With PBE+D3, we obtain for rhombohedral Sb2Se3 in R-3m a volume of 27.3 Å³ per atom. In the lab, Sb2Se3 (Pnma) shows a volume of 26.92 Å³/atom (diffraction).

With PBE+D3(BJ), we obtain for ZrSnTe4 in P2/m an average interlayer spacing of 6.327 Å.